First-principles data

At the HSE06 level, the neutral P_Ga defect (site 5 of 5) in Ga5AlN2P4 [Cm, No. 8] (supercell size: 36 atoms) shows a calculated largest E_g near the Fermi energy of 0.742 eV and a calculated E_gap (HOMO-LUMO) of 0.742 eV.
According to HSE06, YTiNO2 [I2_12_12_1, No. 24] has a calculated largest E_g near the Fermi energy of 2.486 eV and a calculated E_gap (HOMO-LUMO) of 2.486 eV.
According to HISS, the neutral Ca_W defect in Sr2CaWN4 [Pmn2_1, No. 31] (supercell size: 32 atoms) has a calculated largest E_g near the Fermi energy of 2.095 eV, a calculated E_gap (HOMO-LUMO) of 2.095 eV, a total spin magnetic moment of the cell of 4 μB and a maximum local spin moment of 0.831 μB.
According to HSE06, Bi substituting for Te (site 1 of 2) in Zn3SSeTe [Pm] (1 in 4) has a calculated largest E_g near the Fermi energy of 0.631 eV and a calculated E_gap (HOMO-LUMO) of 0.000 eV.
According to MS-B86bl, the Sb_Nb defect in monoclinic AlNbO4 (1 out of 6) has a calculated largest E_g near the Fermi energy of 3.714 eV and a calculated E_gap (HOMO-LUMO) of 3.714 eV.
According to LDA, MgCd3Hg3S7 [P1, No. 1] has a calculated largest E_g near the Fermi energy of 0.444 eV and a calculated E_gap (HOMO-LUMO) of 0.444 eV.
According to vdW-DF-cx, Na10Pd5S9O [P1, No. 1] (middle dopant–dopant configuration) has a calculated largest E_g near the Fermi energy of 0.948 eV and a calculated E_gap (HOMO-LUMO) of 0.948 eV.
According to PBEsol, the Ru_Zn defect in gahnite (ZnAl2O4) (1 out of 4) (remark: doubtful) has a calculated largest E_g near the Fermi energy of 0.922 eV.
Experiment gives CdTe (P63mc) a band gap of 1.47 eV (film, UV-Vis absorption). According to DD-PBE0, wurtzite CdTe [P63mc] has a calculated largest E_g near the Fermi energy of 1.337 eV and a calculated E_gap (HOMO-LUMO) of 1.337 eV.
At the HSE06 level, a neutral Se vacancy in Zn4S2SeTe [Pmm2] (32-atom cell) shows a calculated largest E_g near the Fermi energy of 2.135 eV and a calculated E_gap (HOMO-LUMO) of 2.135 eV.
According to HSE06, breyite (CaSiO3) [P-1] has a calculated largest E_g near the Fermi energy of 6.578 eV and a calculated E_gap (HOMO-LUMO) of 6.578 eV.
According to GAM, Ta substituting for Ce in a sheet of CeH2P2O6 (1 in 4) has a calculated largest E_g near the Fermi energy of 0.815 eV and a calculated E_gap (HOMO-LUMO) of 0.000 eV.
Experiment gives undoped HfS2 (1T octahedral layered, P-3m1) a band gap of 1.96 eV. At the rVV10 level, Cr substituting for Hf in 1T-HfS2 [P-3m1] (1 in 9) (remark: doubtful: the moment doesn't fit the electron count, so bands are partly filled on this k-mesh) shows a calculated largest E_g near the Fermi energy of 0.913 eV and a calculated E_gap (HOMO-LUMO) of 0.000 eV.
As measured, Mg0.5Zn0.5O (alloy) has a band gap of 4.5 eV (film). According to DD-RSH-CAM, the neutral v_Mg defect (site 2 of 2) in MgZnO2 [P-42_1m, No. 113] (supercell size: 32 atoms) (remark: doubtful) has a calculated largest E_g near the Fermi energy of 2.843 eV.
At the r²SCAN-L level, In4GaAl3N8 [P3m1, No. 156] shows a calculated largest E_g near the Fermi energy of 0.652 eV and a calculated E_gap (HOMO-LUMO) of 0.652 eV.
At the OFR2 level, the Sb_Se defect (next to 4 Hg) in Mg3Hg2Se5 [I-4m2, No. 119] (1 out of 25) shows a calculated largest E_g near the Fermi energy of 0.583 eV and a calculated E_gap (HOMO-LUMO) of 0.000 eV.
According to r²SCAN+D3(BJ), TiSnS2Se2 [P3m1, No. 156] has a calculated largest E_g near the Fermi energy of 0.348 eV and a calculated E_gap (HOMO-LUMO) of 0.348 eV.
According to DD-r²SCANH, a neutral S-on-Se antisite in Zn3S2Se [I-4m2] (30-atom cell) has a calculated largest E_g near the Fermi energy of 3.396 eV and a calculated E_gap (HOMO-LUMO) of 3.396 eV.
At the TASK level, the C_N defect (site 4 of 5) in Ga5AlN5P [Cm, No. 8] (6.67% C doping) shows a calculated largest E_g near the Fermi energy of 0.991 eV and a calculated E_gap (HOMO-LUMO) of 0.000 eV.
At the HSE06 level, Pb substituting for Bi in BiTlF6 [R-3] (1 in 4) shows a calculated largest E_g near the Fermi energy of 1.694 eV, a calculated E_gap (HOMO-LUMO) of 1.155 eV, a total spin magnetic moment of the cell of 1 μB and a maximum local spin moment of 0.379 μB.
According to HSE06, Sn substituting for Al (site 4 of 5) in In3Al5N8 [Cm] (1 in 10) has a calculated largest E_g near the Fermi energy of 2.034 eV and a calculated E_gap (HOMO-LUMO) of 0.000 eV.
At the r2SCAN level, the C_As defect (site 3 of 4) in Ga4Al3As4Sb3 [P1, No. 1] (1 out of 8) shows a calculated largest E_g near the Fermi energy of 0.493 eV and a calculated E_gap (HOMO-LUMO) of 0.000 eV.
At the r²SCANh level, Ba3HfFe2O9 [P-3m1, No. 164] (remark: doubtful) shows a calculated largest E_g near the Fermi energy of 0.252 eV and a calculated E_gap (HOMO-LUMO) of 0.252 eV.
At the r2SCAN level, LiSc2BiO6 [R3, No. 146] shows a calculated largest E_g near the Fermi energy of 2.529 eV and a calculated E_gap (HOMO-LUMO) of 2.529 eV.
At the HSE06 level, GaAlAs2 [P3m1, No. 156] shows a calculated largest E_g near the Fermi energy of 1.702 eV and a calculated E_gap (HOMO-LUMO) of 1.702 eV.
At the HISS level, the neutral Mn_Li defect (site 2 of 2) in Li2AgMnCl6 [P1, No. 1] (supercell size: 30 atoms) shows a calculated largest E_g near the Fermi energy of 3.195 eV, a calculated E_gap (HOMO-LUMO) of 0.776 eV, a total spin magnetic moment of the cell of 18 μB and a maximum local spin moment of 4.617 μB.
According to HSE06, the neutral H_i defect in Fr2PdH6 [Fm-3m, No. 225] (supercell size: 36 atoms) has a calculated largest E_g near the Fermi energy of 3.030 eV, a calculated E_gap (HOMO-LUMO) of 3.030 eV and a total spin magnetic moment of the cell of 1 μB.
According to r²SCAN+D3(BJ), the Sb_In defect (site 1 of 2) in InVO4-I (1 out of 4) has a calculated largest E_g near the Fermi energy of 2.330 eV and a calculated E_gap (HOMO-LUMO) of 2.330 eV.
According to HSE06, the Bi_Te defect (next to 3 Cd and 1 Mg) in MgCd3HgTe5 [R3m, No. 160] (1 out of 20) (remark: doubtful: a missing or small moment may come from starting with too little spin, or none) has a calculated largest E_g near the Fermi energy of 0.685 eV, a total spin magnetic moment of the cell of 0.000 μB and a maximum local spin moment of 0.000 μB.
At the RS-DDH level, InClBr2 [C2, No. 5] shows a calculated largest E_g near the Fermi energy of 4.801 eV and a calculated E_gap (HOMO-LUMO) of 4.801 eV.
According to HSE06, the F_O defect in La2Cd2PSbO2 [P4mm, No. 99] (1 out of 8) has a calculated largest E_g near the Fermi energy of 1.115 eV and a calculated E_gap (HOMO-LUMO) of 0.000 eV.
At the vdW-DF-cx level, the Ti_Ge defect in GeSb2Te4 [R3m, No. 160] (1 out of 7) shows a calculated largest E_g near the Fermi energy of 0.240 eV and a calculated E_gap (HOMO-LUMO) of 0.000 eV.